r²SCAN run on PbTiO₂Se in #123 (remark: without LO-TO splitting) finished: top optical phonon = 371 cm⁻¹
r2SCAN+rVV10 run on MnZnPBr in #160 finished: net moment = 1.25 μB per atom
r²SCAN run on K₂BiNbO₆ in #225 (remark: doubtful) finished: hole mass (harmonic mean over directions) = 1.466 m_e
GGA-PBEsol run on hcp osmium, +1% uniaxial strain parallel to [112̄0] finished: density of states within about 0.2 eV of the Fermi level = 0.577 states/eV per atom, mean Fermi velocity = 7.915 10⁵ m/s, energy relative to the unstrained cell = 2.715 meV/atom, uniaxial stress, positive in tension = 6.355 GPa
BLYP+D3(BJ) run on theta-aluminum oxide, +1.6% uniaxial strain parallel to [010] finished: hole mass (harmonic mean over directions) = 3.810 m_e
GGA-PBEsol run on B1 scandium mononitride finished: lattice constant a = 4.465 Å, density = 4.401 g/cm³, mean distance to the nearest neighbour = 2.232 Å, shortest distance from N to its first shell of neighbours = 2.232 Å, longest distance from N to its first shell of neighbours = 2.232 Å [expt.: a = 4.502 Å (rocksalt), density = 4.21 g/cm³ (B1)]
r²SCAN run on Hf₃Nb₂N₅ in #166, pressure: 6 GPa finished: lattice constant a = 3.137 Å, lattice constant c = 38.61 Å, density = 11.98 g/cm³, mean distance to the nearest neighbour = 2.215 Å, shortest distance from N to its first shell of neighbours = 2.196 Å, longest distance from N to its first shell of neighbours = 2.240 Å
r²SCAN run on TaNbN₂ in #187, 62% unlike-species pairs, P6̄m2 ordering (remark: doubtful: it includes the strain energy of another functional's geometry) finished: energy of formation = -1.37 eV per atom
GGA-PBEsol run on Zr₄WC₅ in #166 finished: density of states within about 0.2 eV of the Fermi level = 0.243 states/eV per atom
GW (G0W0@PBEsol) run on B1 magnesia, +2.4% biaxial strain parallel to (001), zero out-of-plane strain finished: calculated smallest direct gap = 6.347 eV [expt.: unstrained MgO (rock-salt, Fm-3m): band gap = 7.8 eV (approximate)]
GGA-PBE run on RhCo in #156, +2.4% biaxial strain parallel to (0001), zero out-of-plane strain finished: net moment = 0.93 μB per atom
rev-vdW-DF2 run on HfSi3C2Ge2 in P3m1 finished: density of states within about 0.4 eV of the Fermi level = 0.266 states/eV per atom
PET-MAD-S 1.6 (machine-learned potential) run on In₅N₂As₃ in #5, (001) biaxial strain, ε = -1.5% finished: volume = 22.0 Å³ per atom
GGA-PBEsol run on In₂Al₃P₅ in #44, (100) biaxial strain, ε = -1% finished: longest distance from P to its first shell of neighbours = 2.526 Å, strain normal to the (100) plane = 0.711 %
GGA-PBE run on tungsten(VI) oxide in #63, -1% uniaxial strain parallel to [100] finished: energy relative to the unstrained cell = 0.654 meV/atom, uniaxial stress, positive in tension = -1.412 GPa
GGA-PBEsol run on MgCd₄Se₂Te₃ in #119, +0.75% uniaxial strain parallel to [110] finished: lattice constant a = 4.497 Å, lattice constant c = 30.92 Å, density = 5.391 g/cm³, mean distance to the nearest neighbour = 2.711 Å, shortest distance from Mg to its first shell of neighbours = 2.595 Å, longest distance from Mg to its first shell of neighbours = 2.595 Å
GGA-PBEsol run on InGaPAs in #156, -1% uniaxial strain parallel to [0001] finished: lattice constant a = 4.072 Å, lattice constant c = 19.95 Å, density = 5.049 g/cm³, mean distance to the nearest neighbour = 2.447 Å, shortest distance from In to its first shell of neighbours = 2.512 Å, longest distance from In to its first shell of neighbours = 2.621 Å
GGA-PBEsol run on Hf₂ZrGeO₈ in #25 finished: calculated band gap = 0.95 eV
r²SCAN run on Ba₂ZrPbO₆ in #87 finished: mean electron mass = 0.37 electron masses
GGA-PBEsol run on HfSeTe, 2D form, in-plane εxx = εyy = +3% (remark: doubtful) finished: electron affinity = 4.73 eV
PET-MAD-S 1.6 (machine-learned potential) run on NaLiCl₂ in #123 (remark: without LO-TO splitting) finished: top optical phonon = 246 cm⁻¹
GGA-PBE run on CrTaC₂ in #123 finished: density = 10.31 g/cm³, mean distance to the nearest neighbour = 2.168 Å, lattice constant a = 3.089 Å, lattice constant c = 4.336 Å, mean distance from the Cr site to its 6 nearest neighbours = 2.179 Å
BLYP run on vanadium disulfide, 2D form, constrained to the NbS₂ lattice finished: net moment = 0.32 μB per atom
GGA-PBE run on W₄Se₇Te in #156, (0001) biaxial strain, ε = -1.5% finished: mean electron mass = 0.45 electron masses
PW91 run on CuGaAsBr in #24 finished: volume = 25.1 Å³ per atom
LDA run on Pt₂AgCu₅ in #65, +1.5% biaxial strain parallel to (010), zero out-of-plane strain finished: calculated band gap = 0.00 eV
SCAN run on Hf₃Zr₂O₁₀ in #139, (001) biaxial strain, ε = +3% finished: calculated smallest direct gap = 3.528 eV
Tersoff (force field) run on SiO2 in Ima2, +0.5% biaxial strain in the (001) plane finished: energy relative to the unstrained cell = 0.371 meV/atom, mean in-plane stress, positive in tension = 0.625 GPa
PET-OMat-S (machine-learned potential) run on W₅GeSi₉ in #42 finished: volume = 13.8 Å³ per atom
HSE run on In₂AsSb in #156, +3% biaxial strain parallel to (0001), zero out-of-plane strain finished: calculated band gap = 0.00 eV [expt.: InAs0.50Sb0.50 (alloy, zinc blende, F-43m): band gap = 0.11 eV (film, 5 K, magneto-infrared transmission)]
GGA-PBEsol run on anatase TiO2 in I41/amd, -1% biaxial strain in the (100) plane (remark: without LO-TO splitting) finished: top optical phonon = 639 cm⁻¹ [expt.: unstrained TiO2 (anatase, I41/amd): highest zone-centre phonon = 639 cm⁻¹ (powder, Raman)]
revPBE run on BaTiGe in #129, (001) biaxial strain, ε = -0.8% finished: calculated band gap = 0.00 eV